C6H16O4P2 [P-1, triclinic] was studied in rVV10, where its unit-cell parameter a equals 4.891 Å, its unit-cell edge length b equals 6.289 Å, its unit cell dimension c equals 8.833 Å, its D_calc equals 1.451 g/cc and its nearest-neighbor distance averaged over all atoms equals 1.127 Å. When C6H16O4P2 (P-1) is measured, a = 5.109, b = 6.242, c = 8.88 Å (single crystal, 294.2 K, single-crystal X-ray diffraction, on the paper's own axes). MoAu5 [P2/m, monoclinic] (biaxial ε_∥ = +0.8%, (001) plane) was studied in PBEsol, where its total magnetic moment per atom equals 0.00 μB/atom. Within LDA, Ti6Ge2Ta [P-62m] is found to have an electronic DOS in a window of about ±0.2 eV centered on the Fermi energy of 0.907 states/eV per atom. Within r2SCAN, BeIn2SiN4 [I-42m, tetragonal] is found to have a volume of 11.7 A^3/atom. Pb5GeSe3S3 [P4/mmm, tetragonal] was studied in PBEsol (remark: without LO-TO splitting), where its maximum zone-center phonon frequency (no LO-TO splitting) equals 186 cm⁻¹. Within PBEsol+SOC, Ce2S2Te [P-3m1, trigonal] is found to have a total magnetic moment per atom of 0.38 μB/atom. Mn4Al [I4/m] was studied in PET-OMat-S (machine-learned potential), where its lowest q = 0 optical phonon frequency ν_opt (minus sign if imaginary) equals 175.1 cm⁻¹. Sn2Si5C4Ge3 [R3m, rhombohedral] was studied in LDA, where its theoretical VBM–CBM gap equals 0.00 eV. Pt7Pd [Fm-3m] (+2.25% biaxial strain in the (001) plane, other dimensions held) was studied in r2SCAN, where its nearest-neighbor distance averaged over all atoms equals 2.816 Å, its shortest Pt–neighbor distance in the first coordination shell equals 2.816 Å and its longest Pt bond length in the first coordination shell equals 2.847 Å. Within PBEsol+SOC, BaLaMn2S5 [P4/mmm, tetragonal] (at 2 GPa) is found to have a theoretical VBM–CBM gap of 0.00 eV. Hf2Ti4AgSb [Pm, monoclinic] was studied in r2SCAN, where its D_calc equals 8.732 g/cc, its nearest-neighbor distance averaged over all atoms equals 2.676 Å, its unit-cell parameter a equals 5.285 Å, its unit-cell edge length b equals 5.267 Å, its unit cell dimension c equals 5.316 Å and its β (conventional cell) equals 90.11 °. Within PBEsol+DMFT, MoCr2AlC2 [P6_3/mmc, hexagonal] is found to have a largest paramagnetic-state d-shell local moment at long times of 0.815 μB, a highest instantaneous on-site magnetic moment of the d electrons of 2.106 μB and a quasi-particle mass in units of the bare band mass of 1.762.